First-principles data

crystal, space group, system, functional, remark, result, measured
zirconium tin sulfide (Zr₄SnS₁₀), "C2/m, monoclinic", -, PET-OMAD-S+D3(BJ) (machine-learned potential), -, bulk elastic modulus 47 GPa, -
Sc₅Sb₃S, "P6₃/mcm, hexagonal", -, DFT-r2SCAN, -, heat of formation -1.28 eV/atom, -
cesium rubidium rhenium oxide (CsRb₂ReO₄), "P4̄2c, tetragonal", -, SevenNet-0 (machine-learned potential), -, highest phonon frequency at q = 0 for the cell used in the calculation 736.4 cm⁻¹; relative energy vs. I4̄ ordering 3.874 meV/atom, -
lithium copper chloride (Li₄CuCl₅), "R3m, rhombohedral", -, MACE-MPA-0 (machine-learned potential), -, Hill shear modulus 9.22 GPa; Young's modulus E in the Hill approximation 24.68 GPa; elastic constant C11 41.53 GPa; elastic constant C12 20.76 GPa; elastic constant C13 15.26 GPa; elastic constant C33 43.48 GPa, -
Ag2Zn3Al3, R32, -, PET-OMat-S (machine-learned potential), -, Hill shear modulus 30.00 GPa; Young's modulus E in the Hill approximation 79.69 GPa; elastic constant C11 114.3 GPa; elastic constant C12 57.86 GPa; elastic constant C13 59.80 GPa; elastic constant C33 112.9 GPa, -
HgCN₂, "P2₁/c, monoclinic", -, optB88-vdW, -, calculated smallest valence-to-conduction band gap at the same k-point 2.185 eV, -
Y3La3Ta2O14, C2, -, DFT-PBEsol, -, heat of formation -3.49 eV/atom, -
Mg₂Fe₂Ge₂N, "C2/m, monoclinic", -, DFT-PBEsol, -, mean atomic volume 14.1 Å3/atom, -
Ti₃CrCN, "Amm2, orthorhombic", 120° spin spiral, DFT-PBEsol, -, N(E) within ~0.4 eV of E_F 0.594 states/eV per atom; largest single-site spin moment (m_max) 0.398 μB; total energy with respect to the solution started from parallel spins -1.660 meV per Cr atom, -
B2 W₀.₅Mo₀.₅, "Pm3̄m, cubic", "(001) in-plane biaxial strain of +2%, no out-of-plane cell relaxation", SevenNet-0 (machine-learned potential), -, E_strain 22.54 meV/atom; mean in-plane stress (negative in compression) 10.87 GPa, -
intermetallic Mg₅Pt₃, "Cmmm, orthorhombic", -, DFT-HSE06, doubtful: it includes the strain energy of another functional's geometry, heat of formation -0.77 eV/atom, -
C8H4N2, P21/c, at 3 GPa, r²SCAN+D3(BJ), -, mean atomic volume 9.4 Å3/atom, "C8H4N2 (P21/c) at ambient pressure: volume 11.77 Å³/atom (293 K, diffraction)"
ordered MoS₀.₅Se₁.₅, "P3m1, trigonal", -3% (0001) biaxial strain, GFN1-xTB (tight binding), doubtful: it relaxed to a cell whose proportions differ from the given one's by over 8%, mean atomic volume 18.6 Å3/atom, -
titanium nitride (Ti₄N₅), "I4/m, tetragonal", applied [110]–[001] shear of +1.8%, DFT-PBEsol, -, N(E) within ~0.2 eV of E_F 0.222 states/eV per atom; E_strain 1.684 meV/atom; shear component of the stress tensor 2.943 GPa, -
magnesium beryllium cadmium telluride (MgBeCd₂Te₄), "P3m1, trigonal", -, AM05, -, mean atomic volume 31.4 Å3/atom, -
CoTeBr, "P3m1, trigonal", fixed RhTeBr cell, vdW-DF2, -, calculated smallest valence-to-conduction band gap at the same k-point 0.677 eV, -
BaLaFeTaO₆, "I4̄, tetragonal", -, vdW-DF2, doubtful: it includes the strain energy of another functional's geometry, heat of formation -3.07 eV/atom, -
sodium zinc tin selenide (Na₂ZnSnSe₄), "I4̄2m, tetragonal", at a pressure of 4 GPa, evGW0@r²SCAN, -, calculated bandgap energy 2.88 eV, -
NbOBr₂I, "C2, monoclinic", -, DFT (LDA), doubtful: it includes the strain energy of another functional's geometry, heat of formation -1.77 eV/atom, -
Ag₂Sc₂Te₃Se, "Pc, monoclinic", -, PET-OMAD-S (machine-learned potential), -, Hill shear modulus 4.81 GPa; Young's modulus E in the Hill approximation 13.80 GPa; ν_H 0.433; longitudinal sound velocity v_l (polycrystalline) 2.820 km s⁻¹; S-wave velocity of the polycrystalline material 0.967 km s⁻¹; Debye temperature from elastic wave velocities 104.3 K, -
AuZn5, P21/m, -2.25% biaxial strain in the (010) plane, PET-OMat-S (machine-learned potential), -, mean atomic volume 15.4 Å3/atom, -
Ga7P2As3Sb2, Cm, -, PET-MAD-S 1.6+D3(BJ) (machine-learned potential), -, bulk elastic modulus 65 GPa, -
intermetallic HfZrTi₂Pd₂, "I4/mmm, tetragonal", "I4/mmm-type order, 80% pairs of dissimilar atoms", SevenNet-0 (machine-learned potential), -, heat of formation -0.47 eV/atom, -
C₇H₉N, "Fdd2, orthorhombic", -, rVV10, doubtful, CBM effective mass 2.71 m0, -